Calculated properties

According to PBEsol, trigonal Ni2LaAs2 (space group P-3m1, #164) (on the lattice of SrNi2As2) has a resistivity from phonons at 300 K (in the basal plane) of 21.29 μΩ cm, a resistivity from phonons at 300 K (along c) of 23.60 μΩ cm, an electron-phonon coupling constant λ of 0.300 and an electrons' mean free path at 300 K of 7.144 nm. According to r2SCAN, tetragonal IrRuSrAs2 (space group I-4m2, #119) (on the lattice of BaRuIrAs2) has a resistivity from phonons at 300 K (in the basal plane) of 51.67 μΩ cm, a resistivity from phonons at 300 K (along c) of 119.5 μΩ cm, an electron-phonon coupling constant λ of 0.530 and an electrons' mean free path at 300 K of 3.772 nm. According to PBEsol, Ti3Al5 (space group P4/mmm) has a resistivity from phonons at 300 K (in the basal plane) of 32.90 μΩ cm, a resistivity from phonons at 300 K (along c) of 44.98 μΩ cm, an electron-phonon coupling constant λ of 0.522 and an electrons' mean free path at 300 K of 4.370 nm. According to r2SCAN, YSc3Pd4 (space group P4/mmm) has a resistivity from phonons at 300 K (in the basal plane) of 13.28 μΩ cm, a resistivity from phonons at 300 K (along c) of 15.31 μΩ cm, an electron-phonon coupling constant λ of 0.397 and an electrons' mean free path at 300 K of 6.649 nm. According to r2SCAN, hexagonal Li2Ni3Ba (space group P6/mmm, #191) has a resistivity from phonons at 300 K (in the basal plane) of 26.65 μΩ cm, a resistivity from phonons at 300 K (along c) of 45.40 μΩ cm, an electron-phonon coupling constant λ of 0.289 and an electrons' mean free path at 300 K of 7.500 nm. At the PBEsol level, tetragonal Ni2LuB2C (space group I4/mmm, #139) (+0.5% uniaxial strain along [001]) shows a resistivity from phonons at 300 K (in the basal plane) of 39.13 μΩ cm, a resistivity from phonons at 300 K (along c) of 39.62 μΩ cm, an electron-phonon coupling constant λ of 0.953 and an electrons' mean free path at 300 K of 3.218 nm. As measured, unstrained Ni2LuB2C (I4/mmm) has a resistivity of 46.8 μΩ cm (single crystal, in the basal plane, 295 K, in-plane resistivity), a resistivity of 36 μΩ cm (single crystal, 300 K, dc transport) and an electron–phonon coupling constant of 1.14 (single crystal, by McMillan's formula, from Tc and the Debye temperature). At the PBEsol level, hexagonal Zr2Si (space group P-62m, #189) shows a resistivity from phonons at 300 K (in the basal plane) of 99.20 μΩ cm, a resistivity from phonons at 300 K (along c) of 24.37 μΩ cm, an electron-phonon coupling constant λ of 0.322 and an electrons' mean free path at 300 K of 5.062 nm. When Zr2Si (tetragonal, I4/mcm) is measured, the resistivity is 49.4 μΩ cm. According to PBEsol, tetragonal Ag2Pt (space group I4/mmm, #139) has a resistivity from phonons at 300 K (in the basal plane) of 3.087 μΩ cm, a resistivity from phonons at 300 K (along c) of 3.888 μΩ cm, an electron-phonon coupling constant λ of 0.163 and an electrons' mean free path at 300 K of 29.39 nm. At the PBEsol level, Ir2PdAl3 (space group P4/mmm) (on the lattice of Ir2PdGa3) shows a resistivity from phonons at 300 K (in the basal plane) of 7.157 μΩ cm, a resistivity from phonons at 300 K (along c) of 5.933 μΩ cm, an electron-phonon coupling constant λ of 0.264 and an electrons' mean free path at 300 K of 33.14 nm. At the r2SCAN level, BaSrZn (space group P4/mmm) shows a resistivity from phonons at 300 K (in the basal plane) of 35.21 μΩ cm, a resistivity from phonons at 300 K (along c) of 54.45 μΩ cm, an electron-phonon coupling constant λ of 0.358 and an electrons' mean free path at 300 K of 5.722 nm. According to r2SCAN, trigonal Sc2LaNO2 (space group P-3m1, #164) has a resistivity from phonons at 300 K (in the basal plane) of 11.44 μΩ cm, a resistivity from phonons at 300 K (along c) of 23.78 μΩ cm, an electron-phonon coupling constant λ of 0.193 and an electrons' mean free path at 300 K of 17.86 nm. At the r2SCAN level, tetragonal AgRuTiY (space group P4mm, #99) shows a resistivity from phonons at 300 K (in the basal plane) of 41.70 μΩ cm, a resistivity from phonons at 300 K (along c) of 45.38 μΩ cm, an electron-phonon coupling constant λ of 0.543 and an electrons' mean free path at 300 K of 3.241 nm. According to r2SCAN, 1T-SiTe2 (space group P-3m1) has a resistivity from phonons at 300 K (in the basal plane) of 70.22 μΩ cm, a resistivity from phonons at 300 K (along c) of 1084 μΩ cm, an electron-phonon coupling constant λ of 0.985 and an electrons' mean free path at 300 K of 2.541 nm. At the r2SCAN level, tetragonal CuAg3 (space group I4/mmm, #139) shows a resistivity from phonons at 300 K (in the basal plane) of 2.286 μΩ cm, a resistivity from phonons at 300 K (along c) of 2.206 μΩ cm, an electron-phonon coupling constant λ of 0.166 and an electrons' mean free path at 300 K of 38.11 nm. According to r2SCAN, hexagonal Al4Sc3Ge2 (space group P-62m, #189) has a resistivity from phonons at 300 K (in the basal plane) of 84.15 μΩ cm, a resistivity from phonons at 300 K (along c) of 63.64 μΩ cm, an electron-phonon coupling constant λ of 0.513 and an electrons' mean free path at 300 K of 3.369 nm. At the r2SCAN level, VTaCN (space group P31m) shows a resistivity from phonons at 300 K (in the basal plane) of 71.18 μΩ cm, a resistivity from phonons at 300 K (along c) of 116.3 μΩ cm, an electron-phonon coupling constant λ of 0.634 and an electrons' mean free path at 300 K of 3.007 nm. According to r2SCAN, hexagonal MoZrP (space group P-62m, #189) has a resistivity from phonons at 300 K (in the basal plane) of 77.22 μΩ cm, a resistivity from phonons at 300 K (along c) of 33.24 μΩ cm, an electron-phonon coupling constant λ of 0.276 and an electrons' mean free path at 300 K of 5.727 nm. According to r2SCAN, trigonal V6N2O (space group P-31m, #162) has a resistivity from phonons at 300 K (in the basal plane) of 35.14 μΩ cm, a resistivity from phonons at 300 K (along c) of 25.31 μΩ cm, an electron-phonon coupling constant λ of 0.635 and an electrons' mean free path at 300 K of 2.888 nm. According to r2SCAN, tetragonal GaPd2AlSr (space group I-4m2, #119) has a resistivity from phonons at 300 K (in the basal plane) of 10.74 μΩ cm, a resistivity from phonons at 300 K (along c) of 33.50 μΩ cm, an electron-phonon coupling constant λ of 0.445 and an electrons' mean free path at 300 K of 8.506 nm. At the r2SCAN level, hexagonal MgTi3N2 (space group P6_3/mmc, #194) shows a resistivity from phonons at 300 K (in the basal plane) of 47.69 μΩ cm, a resistivity from phonons at 300 K (along c) of 46.87 μΩ cm, an electron-phonon coupling constant λ of 0.202 and an electrons' mean free path at 300 K of 6.461 nm. At the r2SCAN level, Hf3ZrIn2C2 (space group P3m1) shows a resistivity from phonons at 300 K (in the basal plane) of 9.699 μΩ cm, a resistivity from phonons at 300 K (along c) of 53.91 μΩ cm, an electron-phonon coupling constant λ of 0.175 and an electrons' mean free path at 300 K of 15.47 nm. At the PBEsol level, tetragonal Al3Nb2 (space group P4/m, #83) shows a resistivity from phonons at 300 K (in the basal plane) of 32.53 μΩ cm, a resistivity from phonons at 300 K (along c) of 25.55 μΩ cm, an electron-phonon coupling constant λ of 0.438 and an electrons' mean free path at 300 K of 5.074 nm. At the r2SCAN level, Y2Pt3CuAl2 (space group P3m1) shows a resistivity from phonons at 300 K (in the basal plane) of 18.46 μΩ cm, a resistivity from phonons at 300 K (along c) of 56.59 μΩ cm, an electron-phonon coupling constant λ of 0.434 and an electrons' mean free path at 300 K of 6.542 nm. At the r2SCAN level, Ca5Mg (space group P4/mmm) shows a resistivity from phonons at 300 K (in the basal plane) of 12.24 μΩ cm, a resistivity from phonons at 300 K (along c) of 12.18 μΩ cm, an electron-phonon coupling constant λ of 0.179 and an electrons' mean free path at 300 K of 14.86 nm.